DFT results

We ran r2SCAN meta-GGA on ZrWCo (space group Imma) and found that its net spin moment is 0.0 μB per atom.
We ran r2SCAN meta-GGA on KTaWSi₄N₈ (space group Pmm2) and found that its cell volume per atom is 12 A^3/atom.
When K₂TlGaSn₄ (space group Cc) is calculated with r2SCAN meta-GGA, the shear modulus is 25 GPa and the elastic modulus is 59 GPa.
Experiment gives YMg2 (P63/mmc) a formation enthalpy of -36.01 kJ/mol (calorimetry). When YMg2 (space group Fd-3m) is calculated with r2SCAN meta-GGA, the heat of formation is -0.1 eV/atom.
We ran r2SCAN meta-GGA on Ca2Pd12Cd2BN (space group P-4m2) and found that its heat of formation is -0.4 eV/atom.
We ran Meep, on r2SCAN on Nd2CuO4-type La₂PdO₄ and found that its polarization extinction ratio (PER) of the wire grid at 193 nm is 38.6 dB and its transmission of the wire grid at 193 nm is 28 %.
We ran r2SCAN+rVV10 on Sn₂SbO₆ (space group P4₂/mnm) and found that its net spin moment is 0.0 μB per atom.
We ran r2SCAN meta-GGA on BeB₁₁C₃ (space group Cm) and found that its cell volume per atom is 7 A^3/atom.
We ran r2SCAN+rVV10 on Ag₂Be₇Te₈ (space group P-4m2) and found that its shear modulus is 37 GPa and its elastic modulus is 92 GPa.
When WGe₂ (space group Pnma) (no spin) is calculated with r2SCAN meta-GGA, the cell volume per atom is 16 A^3/atom.
We ran r2SCAN+rVV10 on CsIn₅Te₈ (space group P2) and found that its calculated direct band gap is 1.03 eV.
When MgCd2Sb6 (space group F222) (temperature: 300) is calculated with r2SCAN+rVV10, the lattice contribution to the c-axis thermal conductivity at 300 K from Boltzmann transport theory at the r2SCAN level is 1.97 W/m-K.
We ran r2SCAN meta-GGA on OsBeGe (space group P4/nmm) and found that its shear modulus is 153 GPa and its elastic modulus is 369 GPa.
We ran DFT (PBEsol) on Mg₁₃Se₇S₆ (space group R-3) and found that its bulk elastic modulus is 70 GPa.
When a (11-1)-oriented surface of CoCrB₂O₆ (space group C2/c) is calculated with r2SCAN+U, the surface energy is 0.8 J m⁻².
We ran HSE06 hybrid DFT on Sc₄Ga₄Ti₈TaNb₃Sb₄O₄₈ (space group Cm) and found that its calculated direct band gap is 3.98 eV.
We ran HSE06 hybrid DFT on LiZnGaO3 (space group P21) and found that its calculated direct band gap is 4.11 eV, its mass per unit volume is 4.68 g/cc and its energy relative to competing phases is 17 meV atom⁻¹.
When a (100)-oriented surface of Ho₄SnTe₃ (space group I4/mmm) is calculated with r2SCAN+rVV10, the surface energy is 0.7 J m⁻².
When KCaSiH₃Br₂ (space group Pna2₁) is calculated with HSE06 hybrid DFT, the net spin moment is 0.0 μB per atom.
We ran r2SCAN meta-GGA on Sc₆S₅ (space group C2/m) and found that its bulk elastic modulus is 96 GPa.
We ran r2SCAN+rVV10 on the (100) surface of In3AsSe3 (space group Cm) (remark: may be polar) and found that its surface energy is 0.6 J m⁻².
When Hf2RhIr (space group Cmcm) is calculated with r2SCAN meta-GGA, the mass per unit volume is 15.30 g/cc, the energy relative to competing phases is -24 meV atom⁻¹, the cohesion energy is 7.39 eV/atom and the total DOS at the Fermi energy is 0.33 per eV per atom.
We ran r2SCAN meta-GGA on Pr₂₃Os₇Cd₄ (space group P6₃mc) and found that its mass per unit volume is 8.36 g/cc, its energy relative to competing phases is 9 meV atom⁻¹ and its total DOS at the Fermi energy is 0.87 per eV per atom.
We ran strained cells' stresses (r2SCAN) on TiPdPb (space group F-43m) (temperature: 600, bands: hse06, carriers: electrons, doping: 19) and found that its longitudinal elastic constant supplied to AMSET is 174 GPa.